Computed values

CaMoO6Sr2 (Fm-3m, no. 225), external pressure of 2 GPa by HSE06@PBE => calculated band gap 3.96 eV; vs measured: CaMoO6Sr2 (P21/c) at ambient pressure: band gap 2.7 eV (powder, diffuse reflectance)
AlBN2, isolated sheet by PBE => calculated band gap 3.57 eV
FeNbSe4, isolated sheet by r2SCAN => calculated band gap 0.00 eV
Al3GaIn2P6 (P3m1, no. 156), in the unit cell of In2GaAl3As6 by PBEsol0 => calculated band gap 2.01 eV
MoO6W (Amm2, no. 38), +2% (001) biaxial strain, out-of-plane dimension fixed by PBEsol => calculated band gap 1.22 eV
Al2GeO7Si (Cm, no. 8), -2.25% (001) biaxial strain, out-of-plane dimension fixed by HSE06@PBE => calculated band gap 5.89 eV
beta-Ti3Au (Pm-3n), -1% biaxial strain in the (001) plane by PBEsol => calculated band gap 0.00 eV; vs measured: unstrained Ti3Au (A15, Pm-3n): band gap 0 eV (a metal, no gap)
MoSSe, isolated sheet, +1.5% in-plane biaxial strain by HSE06@PBE => calculated band gap 1.78 eV